PtAsBr (space group P3m1), sheet, 1 layer / GGA-PBE (remark: doubtful) / valence band maximum below the vacuum level: 5.86 eV
rhombohedral Sb₂Se₃, two-dimensional crystal, layer count 3 / PBE+D3 / valence band maximum below the vacuum level: 5.15 eV; vs experiment: Sb2Se3 (orthorhombic, Pbnm setting, Pnma): ionisation energy = 5.13 eV ((100) face, XPS valence band edge and secondary electron cut-off)
Si-XII (112̄0), film thickness: 11.7 Å, termination: H / HSE / valence band maximum below the vacuum level: 4.83 eV
YSc₃InN₅ (010) (space group Imm2, #44), 9.2 Å slab / optB88-vdW / valence band maximum below the vacuum level: 4.05 eV
SnGeO₄ (100) (space group I4̄m2, #119), 7.8 Å slab / GGA-PBEsol / valence band maximum below the vacuum level: 6.58 eV
KYS₂ (112̄0) (space group R3̄m, #166), 4.1 Å slab / SCAN / valence band maximum below the vacuum level: 5.58 eV
LiGaS₂, film, in (112̄0) orientation,, thickness ≈ 8 Å, indices referred to the ordered cell, O substituted for the outermost S / PBE+D3(BJ) / valence band maximum below the vacuum level: 5.76 eV
Ge₃SSeTe (112̄0) (space group P3m1, #156), 4.0 Å slab / HSE / valence band maximum below the vacuum level: 5.15 eV
beta-Si₃N₄ (0001), 4.4 Å slab / GGA-PBEsol / valence band maximum below the vacuum level: 5.88 eV
KCu₃S₂ (100) (space group C2/m, #12), 19.8 Å slab / r²SCAN / valence band maximum below the vacuum level: 3.47 eV
low quartz (SiO₂), (0001) surface plane, 7.3 Å slab / r2SCAN+rVV10 / valence band maximum below the vacuum level: 8.82 eV; vs experiment: SiO2 (amorphous): ionisation energy = 9.4 eV
N-phase NaNbO₃ (112̄0), 11.0 Å slab / GGA-PBEsol / valence band maximum below the vacuum level: 6.51 eV
BaSrHfZrO6 (space group I-4), (100) surface, 8.8 Å film / GGA-PBE / valence band maximum below the vacuum level: 5.73 eV
GaAl₂As₃ (100) (space group I4̄m2, #119), 8.0 Å slab / GGA-PBEsol / valence band maximum below the vacuum level: 5.27 eV
CdI2-type HfS₂, two-dimensional crystal, layer count 2 / LDA / valence band maximum below the vacuum level: 6.47 eV
MgZnTe2 (space group Pmc21), (110) surface, 11.6 Å film / GGA-PBE / valence band maximum below the vacuum level: 5.51 eV